First-principles data

Task: estimate the GFN1-xTB (tight binding) result for B2NP (P-4m2, #115) (remark: without LO-TO splitting).
Answer: highest optical phonon frequency at Γ 909 1/cm

Q: What does GGA-PBEsol give for RbO3Cl (R3m, #160)?
A: The V/N is 17.3 Å3/atom.
Measurements on it find a volume of 17.51 Å³/atom (diffraction).

Q: What does GGA-PBEsol give for ordered Al0.5Ga0.5P (R3m, #160)?
A: The V/N is 20.3 Å3/atom.

Q: What does GGA-PBE give for AgRhO2 (R-3m)?
A: The V/N is 12.7 Å3/atom.

Q: What does GGA-PBE give for ordered Si0.5Ge0.5 (P-6m2, #187) (+3.6% (0001) biaxial strain, out-of-plane dimension fixed)?
A: The strain energy per atom is 31.73 meV per atom and the ⟨σ_∥⟩ (tension positive) is 5.788 GPa.

Task: estimate the WC result for rocksalt strontium telluride (Fm-3m, #225) (+1.6% (001) biaxial strain, out-of-plane dimension fixed).
Answer: computed energy gap 1.64 eV
Experimentally, unstrained SrTe (Fm-3m) has a smallest direct gap of 3.6 eV (optical spectroscopy).

Task: estimate the PET-OMAD-S (machine-learned potential) result for Ti3BPb (Pm-3m, #221).
Answer: polycrystalline P-wave velocity 5.366 km/s, transverse sound velocity v_t of the polycrystalline aggregate 3.035 km/s and Debye temperature from elastic constants 398.4 K

Q: What does PBE0@PBE give for ZnO (F-43m) (+2% uniaxial strain along [001], other dimensions held)?
A: The computed minimum direct band gap is 3.110 eV.
In experiments on unstrained ZnO (zinc blende, F-43m), the band gap is 3.27 eV.